{"compound": "MgP₂TiS₆", "space_group": "C2", "system": "freestanding sheet, 2 layers", "method": "HSE06", "remark": "not the ground state", "maximum site-projected spin moment [μ_B]": 1.338}
{"compound": "RbAgO", "space_group": "I4/mmm", "system": "Co on the Ag site, 1 in 12", "method": "r2SCAN", "maximum site-projected spin moment [μ_B]": 1.885}
{"compound": "Sc2MnSe4", "space_group": "I41/amd", "method": "PBE", "maximum site-projected spin moment [μ_B]": 4.235, "experiment": "Sc2MnSe4 (Fd-3m): ordered moment 3.57 μB (for Mn, 1.25 K, neutron powder diffraction)"}
{"compound": "NiP₂O₆", "space_group": "P3̄1m", "method": "r2SCAN", "remark": "not the ground state", "maximum site-projected spin moment [μ_B]": 1.732}
{"compound": "CdSnO3", "space_group": "C2/m", "system": "N substituting for O (next to 3 Cd and 1 Sn), 16.7% N", "method": "PBEsol", "remark": "doubtful", "maximum site-projected spin moment [μ_B]": 0.550}
{"compound": "ordered Ge₀.₀₆₂₅Si₀.₉₃₇₅", "space_group": "Cm", "system": "neutral vacancy on the Si sublattice (site 14 of 15), 48-atom cell", "method": "HSE06", "maximum site-projected spin moment [μ_B]": 0.215}
{"compound": "GeSi₂N₄", "space_group": "Cc", "system": "Al on the Ge site, 1 in 4", "method": "PBEsol", "maximum site-projected spin moment [μ_B]": 0.042}
{"compound": "ordered Cd₀.₅Hg₀.₅Te", "space_group": "P3m1", "system": "neutral Cd antisite on the Te site (next to 1 Cd and 3 Hg), 36-atom cell", "method": "PBE0", "maximum site-projected spin moment [μ_B]": 0.000}
{"compound": "GaS", "system": "Bi on the S site in a sheet, 1 in 18", "method": "PBEsol", "maximum site-projected spin moment [μ_B]": 0.203}
{"compound": "ordered Ge₀.₅Si₀.₅CrTe₃", "space_group": "R3", "method": "rVV10", "maximum site-projected spin moment [μ_B]": 2.999}
{"compound": "MnCoP", "space_group": "Pnma", "system": "(010) surface, 5.1 Å film", "method": "PBE", "maximum site-projected spin moment [μ_B]": 3.069}
{"compound": "ordered Sr₃Mg₀.₅Cd₀.₅IrO₆", "space_group": "R32", "method": "HSE06", "maximum site-projected spin moment [μ_B]": 0.463}
{"compound": "ordered In₀.₇₅Ga₀.₂₅Te₀.₅Se₀.₅", "space_group": "P3m1", "system": "neutral vacancy on the Ga sublattice, 32-atom cell", "method": "r2SCAN+D3(BJ)", "maximum site-projected spin moment [μ_B]": 0.071}
{"compound": "NaLiCr2F8", "space_group": "Immm", "method": "WC", "maximum site-projected spin moment [μ_B]": 2.759}
{"compound": "CuSeO₄", "space_group": "Cmcm", "method": "PBEsol", "maximum site-projected spin moment [μ_B]": 0.633, "experiment": "CuSeO4 (Pnma): ordered moment 0.9 μB (for Cu, give or take 0.1, at 7.2 K, by neutron diffraction, on a powder)"}
{"compound": "Zn₁₈Te₁₇Cl", "space_group": "R3m", "method": "r2SCAN", "remark": "doubtful", "maximum site-projected spin moment [μ_B]": 0.013}
{"compound": "CoFe₂O₄", "space_group": "Fd3̄m", "method": "PBE", "maximum site-projected spin moment [μ_B]": 2.289}
{"compound": "YTiAl2O6", "space_group": "R3", "system": "Pb substituting for Al (site 1 of 2), 25% Pb", "method": "PBEsol", "remark": "doubtful: the cells may differ in a second way, such as a distortion that only some of them made, so their differences needn't come from the stated change", "maximum site-projected spin moment [μ_B]": 0.190}
{"compound": "rutile MoO₂", "space_group": "P4₂/mnm", "method": "PBEsol", "maximum site-projected spin moment [μ_B]": 1.556}
{"compound": "MgAg2SnS4", "space_group": "I-4", "system": "Mo substituting for Sn, 1 in 4", "method": "PBEsol", "remark": "doubtful", "maximum site-projected spin moment [μ_B]": 1.353}
{"compound": "KCrAs2S7", "space_group": "C2", "method": "r2SCAN", "maximum site-projected spin moment [μ_B]": 2.884}
{"compound": "CrBr3", "space_group": "R-3", "system": "sheet, 2 layers", "method": "PBEsol", "maximum site-projected spin moment [μ_B]": 2.768}
{"compound": "Ni₁₂Ge₂AlSi", "space_group": "I4/mmm", "method": "PBE", "maximum site-projected spin moment [μ_B]": 0.060, "ΔH_mix relative to Ni₆GeSi (P4/mmm) and Ni₆GeAl (P4/mmm) [meV/atom]": 1.629}
{"compound": "GdLi(110) surface", "space_group": "Pm3̄m", "system": "5.2 Å film", "method": "PW91", "maximum site-projected spin moment [μ_B]": 7.989}